{"formula": "Cu2HgGeSe2Te2", "sg": "Fmm2", "case": "(110) surface, 8.9 Å film", "xc": "HSE06 hybrid DFT", "electron affinity (EA) [eV]": 4.77}
{"formula": "Sc2MoO6", "sg": "P42/mnm", "xc": "HSE06 hybrid DFT", "calculated minimum vertical band gap [eV]": 3.157}
{"formula": "Mg5CuNi2O8", "sg": "P4/mmm", "case": "neutral nickel-site vacancy (site 1 of 2), simulation box of 32 atoms", "xc": "GGA-PBEsol", "DOS within ~0.4 eV of EF [states/eV per atom]": 0.215, "spin polarization P close to the Fermi level [%]": 0.97, "net magnetic moment of the simulation cell (spin only) [μB]": 3.24, "maximum atom-resolved spin moment [μB]": 1.374}
{"formula": "LiAuS2(100)", "sg": "C2/m", "case": "film 13.4 angstroms in thickness", "xc": "HSEsol", "E_vac − E_VBM [eV]": 6.46}
{"formula": "Ta2Ru5As", "sg": "Pbam", "case": "(100) surface, 10.8 Å film", "xc": "r2SCAN+D3(BJ)-ATM", "surface energy γ [J m⁻²]": 2.98}
{"formula": "Gd2CuO4(100)", "sg": "I4/mmm", "case": "film 7.7 angstroms in thickness", "xc": "MACE-MPA-0 (machine-learned potential)", "surface energy γ [J m⁻²]": 1.09}
{"formula": "rhombohedral LaAlO3", "sg": "R-3c", "case": "P substituting for Al, 12.5% P", "measured": "undoped LaAlO3 (R-3c): band gap = 5.6 eV (single crystal, optical measurement)", "xc": "DD-RSH-CAM+SOC", "calculated widest band gap in the vicinity of the Fermi level [eV]": 4.122, "calculated gap between the highest occupied and lowest unoccupied levels [eV]": 4.122}
{"formula": "Cd2SSe", "sg": "I41/amd", "case": "neutral Cd interstitial, 32-atom cell, from the pure elements", "xc": "PET-OMAD-S (machine-learned potential)", "formation energy E_f [eV]": 1.66}
{"formula": "ScHf5N6", "sg": "C2/m", "case": "neutral hafnium-site vacancy (site 3 of 3), 36-atom supercell, elemental reference states", "xc": "r2SCAN meta-GGA", "remark": "doubtful", "formation energy E_f [eV]": 1.57}
{"formula": "ScRh3B4", "sg": "P63/m", "case": "neutral scandium-site vacancy, simulation box of 32 atoms", "xc": "DFT-LDA", "DOS within ~0.4 eV of EF [states/eV per atom]": 0.284}
{"formula": "Fr3IrF6", "sg": "Fm-3m", "case": "neutral iridium-site vacancy, simulation box of 40 atoms", "xc": "HSE06 hybrid DFT", "calculated widest band gap in the vicinity of the Fermi level [eV]": 2.515, "calculated gap between the highest occupied and lowest unoccupied levels [eV]": 1.813, "net magnetic moment of the simulation cell (spin only) [μB]": 3, "maximum atom-resolved spin moment [μB]": 0.794}
{"formula": "B4PAsSb2", "sg": "I-42m", "case": "neutral antisite antimony on the phosphorus sublattice, 40-atom supercell, elemental reference states", "xc": "r2SCAN+D3(BJ)", "remark": "doubtful: it includes the strain energy of another functional's geometry", "formation energy E_f [eV]": 1.48}
{"formula": "La2AuAl6Ge4", "sg": "R-3m", "case": "neutral antisite aluminum on the germanium sublattice (site 1 of 2), 52-atom supercell, elemental reference states", "xc": "PET-OMAD-S (machine-learned potential)", "formation energy E_f [eV]": 0.96}
{"formula": "Au", "case": "substitutional iridium dopant, 1 out of 27", "xc": "DFT-LDA", "remark": "doubtful: it includes the strain energy of another functional's geometry", "ΔE_sub [eV]": 1.14}
{"formula": "Y3Ir2NiAl3", "sg": "P-62m", "xc": "r2SCAN meta-GGA", "DOS within ~0.2 eV of EF [states/eV per atom]": 0.558}
{"formula": "HfCoAl5", "sg": "P4/mmm", "case": "neutral cobalt-site vacancy, 28-atom supercell, elemental reference states", "xc": "TM", "remark": "doubtful: it includes the strain energy of another functional's geometry", "formation energy E_f [eV]": 2.23}